First-principles data

r2SCAN gives Co2Fe3Se13 (cobalt iron selenide) (space group P2_1/m, no. 11) a volume of 19 Å³ per atom. r2SCAN gives RbB4N4 (space group P-6m2, no. 187) a volume of 20 Å³ per atom. PBEsol gives Y4AsSe3 (space group P6_3/mmc, no. 194) a volume of 24 Å³ per atom. HSE06 predicts that Na2MgH4 (space group I4/mmm) has a volume of 12 Å³ per atom. r2SCAN+rVV10 predicts that NdBN3H3 (space group P6_3/m, no. 176) has a volume of 11 Å³ per atom. r2SCAN gives RhIr3Sb4Se4 (space group R3) a volume of 20 Å³ per atom. r2SCAN predicts that Cs4Mg3F10 (cesium magnesium fluoride) (space group Cmce, no. 64) has a volume of 18 Å³ per atom. As measured, it has a volume of 17.97 Å³/atom (293 K, diffraction). r2SCAN gives CdZn2Sb3 (cadmium zinc antimonide) (space group P2_1/c, no. 14) a volume of 27 Å³ per atom. r2SCAN+rVV10 gives CaIn2As2Se2S2 (space group R-3m, no. 166) a volume of 26 Å³ per atom. HSEsol predicts that MgH2 (space group Pa-3) has a volume of 9 Å³ per atom. As measured, MgH2 (P42/mnm) has a volume of 10.27 Å³/atom (diffraction). r2SCAN+rVV10 gives BaInP2N5 (space group P2_12_12_1, no. 19) a volume of 14 Å³ per atom. r2SCAN gives Sc4SbS3 (space group P6_3/mmc, no. 194) a volume of 19 Å³ per atom. optB86b-vdW gives Pt3Se4 (platinum selenide) (space group R-3m, no. 166) a volume of 20 Å³ per atom. r2SCANh predicts that CdTiO3 (cadmium titanium oxide) (space group Pmc2_1, no. 26) has a volume of 11 Å³ per atom. Experiment gives CdTiO3 (Pna21) a volume of 11.03 Å³/atom (diffraction). r2SCAN+U predicts that Ni4Ta2O9 (nickel tantalum oxide) (space group P-3c1, no. 165) has a volume of 11 Å³ per atom. r2SCANh gives TlAgS2 (thallium silver sulfide) (space group I-42d, no. 122) a volume of 26 Å³ per atom.